Simulation summary

1. γ-dicalcium silicate: DFT-PBEsol volume per atom 13.6 Å³/atom [observed: volume 13.72 Å³/atom (diffraction)]
2. sellaite (magnesium fluoride), -1% (001) biaxial strain: DFT (LDA) volume per atom 10.6 Å³/atom [observed: unstrained MgF2 (P42/mnm): volume 10.88 Å³/atom (diffraction)]
3. ZrTiSi2 [Pmn21], -3% uniaxial strain along [001]: PET-MAD-S 1.6 (machine-learned potential) volume per atom 16.0 Å³/atom
4. tetragonal Sn2Ge5Si [I-42m], -2% (001) biaxial strain: DFT-PBEsol volume per atom 24.6 Å³/atom
5. YFe3Ga2 [P6/mmm]: DFT-PBE volume per atom 15.5 Å³/atom
6. orthorhombic MgCd3Se4 [Amm2]: PET-MAD-S 1.6 (machine-learned potential) volume per atom 28.2 Å³/atom
7. orthorhombic Pb3WO5BrCl [Cmcm]: r2SCAN+SOC volume per atom 19.1 Å³/atom
8. hexagonal MoFeCo2P2 [P-62m], +2% uniaxial strain parallel to [0001]: SevenNet-0 (machine-learned potential) volume per atom 11.7 Å³/atom